BLYP run on tetragonal potassium azide finished: volume = 18 Å³/atom; vs experimental value: volume 16.62 Å³/atom (diffraction)
DFT (PBE) run on Pd2ZrSn (Fm-3m) finished: volume = 18 Å³/atom